Simulation summary

With r²SCAN, we obtain for wurtzite-kesterite silver zinc tin sulfide (remark: doubtful) an ε_s of 9.3.
With r²SCAN, we obtain for K2Li2SeTe (P4mm) (+2.4% [110] uniaxial strain, lateral dimensions fixed) an ε_s of 8.8.
Calculations on Mg2Zn2Se3Te (C2) with r²SCAN yield an ε_s of 8.3.
Calculations on rocksalt quicklime (uniaxial strain ε = +0.8% along [110]) with GGA-PBEsol yield an ε_s of 15.6. As measured, unstrained CaO (Fm-3m) has a static permittivity of 11.8 (ceramic, at 1 MHz).
With GGA-PBEsol, we obtain for InGa4AlP6 (P3m1) (remark: doubtful) an ε_s of 12.3.
With GGA-PBEsol, we obtain for RbKCl2F2 (Cmcm) an ε_s of 8.6.
Calculations on ScBiSbInO6 (R3) (at 6 gigapascals) with GGA-PBEsol yield an ε_s of 35.9.
Calculations on rhombohedral perovskite potassium niobate (-1% biaxial strain parallel to (11-20)) with GGA-PBEsol yield an ε_s of 65.0. When unstrained KNbO3 (Amm2) is measured, the static permittivity is 700 (293 K, approximate value).
With GGA-PBEsol, we obtain for Ba2SiF8 (C2/m) an ε_s of 7.1.
Calculations on Bi2Se3 (P21/m) with r²SCAN yield an ε_s of 59.1. In the lab, Bi2Se3 (R-3m) shows a static permittivity of 113 (in the basal plane).
Calculations on Y6MoO12 (R-3) (uniaxial strain ε = +1.5% along [11-20]) with r²SCAN yield an ε_s of 29.9.
Calculations on Zn2Ga3ScO8 (R-3m) (using the Zn2Ga3AlO8 cell parameters) with GGA-PBEsol yield an ε_s of 11.3.
Calculations on Ga2O3 (gallium(III) oxide) (R-3) (at 6 gigapascals) with r²SCAN yield an ε_s of 13.6. As measured, Ga2O3 (C2/m) at ambient pressure has a static permittivity of 10 (approximate).
With GGA-PBEsol, we obtain for RbLiTe (P4/nmm) an ε_s of 8.4.
With GGA-PBEsol, we obtain for delafossite cuprous aluminate (R-3m) (uniaxial strain ε = +0.8% along [11-20]) an ε_s of 9.6. When unstrained CuAlO2 (R-3m) is measured, the static permittivity is 9.3 (single crystal, in the basal plane, infrared reflectance and fringe fit).
With GGA-PBEsol, we obtain for Al2STeSe (Cc) an ε_s of 9.4.